Simulation summary

Compound; Space group; System; observed; Method; Remark; Result
Sc3GeSe2; Immm; under uniaxial strain of +1.5% in the [100] direction; -; r²SCAN; -; volume 20.8 Å3/atom
ZrAg2TeO6; R3; -; -; MACE-MPA-0 (machine-learned potential); without LO-TO splitting; ω_max(Γ) 612 cm⁻¹
LaMgGe2; P4/mmm; -; -; MACE-MPA-0 (machine-learned potential); -; formation energy -0.48 eV/atom
SnCu2Br6; R-3; under 4 GPa pressure; -; r²SCAN+D3(BJ)-ATM; -; volume 23.8 Å3/atom
Si5CGe4; I-4m2; under 3 GPa pressure; -; MACE-MPA-0 (machine-learned potential); -; softest optical mode frequency at q = 0 (negative if unstable) 73.08 cm⁻¹
ordered Mg0.875Zn0.125; Fm-3m; -; -; r²SCAN+D3(BJ)+SOC; -; volume 20.8 Å3/atom
SO2; P2_1; under 6 GPa pressure; -; HSE06+D3; -; theoretical band gap 3.27 eV
In2TlMn3Ti6; Cmmm; -; -; r²SCAN; -; "electronic density of states near the Fermi level (within about 0.4 eV) 0.534 states/eV per atom; largest normal-mode wavenumber at the simulation cell's Brillouin-zone center 303.6 cm⁻¹; formation energy referenced to the P4/mmm phases of Ti2MnIn and Ti2MnTl 1.230 meV atom⁻¹"
YLuAgO2; I4mm; -; -; GGA-PBEsol; -; volume 17.1 Å3/atom
Hf2Ir; I4/mcm; -; -; r²SCAN; -; ρ0 × λ (∥ c) 16.68 10⁻¹⁶ Ω m²
CrHf4; I4/m; under 6 GPa pressure; -; SevenNet-0 (machine-learned potential); -; softest optical mode frequency at q = 0 (negative if unstable) 54.18 cm⁻¹
Sn2CSi; C2; -; -; GGA-PBEsol; -; formation energy 0.45 eV/atom
GaSeCl; P2_1/m; -; -; rVV10; -; volume 26.2 Å3/atom
Ga3PtMg; I4mm; -; -; GGA-PBEsol; -; bulk modulus B0 86 GPa
Al2SSe2; C2/m; -; -; PET-MAD-S 1.6 (machine-learned potential); -; bulk modulus B0 54 GPa
PNO2F6; Cmmm; under 1.5 GPa pressure; -; HSE06+D3; without LO-TO splitting; ω_max(Γ) 2611 cm⁻¹
ordered Ge0.25Si0.75; P-6m2; -; -; DFT-LDA; -; volume 20.3 Å3/atom
VTaCN; P-3m1; -; -; GGA-PBEsol; -; "electronic density of states near the Fermi level (within about 0.2 eV) 0.634 states/eV per atom; isotropic shear modulus μ (Hill approximation) 207.9 GPa; VRH-averaged elastic modulus E 511.4 GPa; c11 537.1 GPa; c12 132.5 GPa; c13 215.7 GPa"
GaCuHf; P-6m2; -; -; WC; -; electronic density of states near the Fermi level (within about 0.2 eV) 0.297 states/eV per atom
GaAsO4; C222_1; -; -; r²SCAN; -; θD from elastic constants 310.5 K
WV; Cmmm; -; -; HSEsol; -; theoretical band gap 0.00 eV
HgCN2; P2_1/c; biaxially strained by -3% in the (010) plane; unstrained HgCN2 (P21/c): volume = 15.25 Å³/atom (diffraction); r²SCAN+rVV10; -; volume 14.5 Å3/atom
Al3CuCoIr; P4mm; -; -; AM05; -; "electronic density of states near the Fermi level (within about 0.4 eV) 0.302 states/eV per atom; spin polarization P close to the Fermi level -0.44 %; max. atomic spin moment ms 0.288 μ_B"
B8 AlAs; -; under biaxial strain of +2.4% in the (0001) plane, other dimensions fixed; -; r²SCAN; -; "mean nearest-neighbour (NN) spacing 2.668 Å; shortest Al–neighbor distance in the first coordination shell 2.668 Å; first-shell Al bond distance (max.) 2.668 Å"
Zn6SeSTe4; I222; biaxially strained by -0.8% in the (010) plane; -; RS-DDH; -; theoretical direct gap Eg,dir 1.098 eV
V2CAsP; P2/m; -; -; rVV10; -; "average distance d_avg from As to the 3 nearest atoms 2.564 Å; average distance d_avg from P to the 3 nearest atoms 2.427 Å"
InKO2; Pna2_1; -; -; r²SCAN+rVV10; -; CBM effective mass 0.37 mₑ
PdIrGeSi; Pmn2_1; -; -; r²SCAN; -; electronic density of states near the Fermi level (within about 0.2 eV) 0.178 states/eV per atom
HfAg2BeTe3Se; P1; -; -; r²SCAN; without LO-TO splitting; ω_max(Γ) 429 cm⁻¹
SbNS2Cl6; Immm; -; -; HSE06+D3; -; theoretical band gap 2.96 eV
ordered Cs0.5Na0.5CdAs; P-3m1; -; -; PET-OMat-S+D3(BJ) (machine-learned potential); doubtful: it relaxed to a cell whose proportions differ from the given one's by over 8%; "isotropic shear modulus μ (Hill approximation) 17.04 GPa; VRH-averaged elastic modulus E 43.04 GPa; c11 66.86 GPa; c12 21.24 GPa; c13 18.58 GPa; c33 35.52 GPa"
AlCd2AgTe4; I-42m; -; -; GGA-PBEsol; -; theoretical direct gap Eg,dir 0.864 eV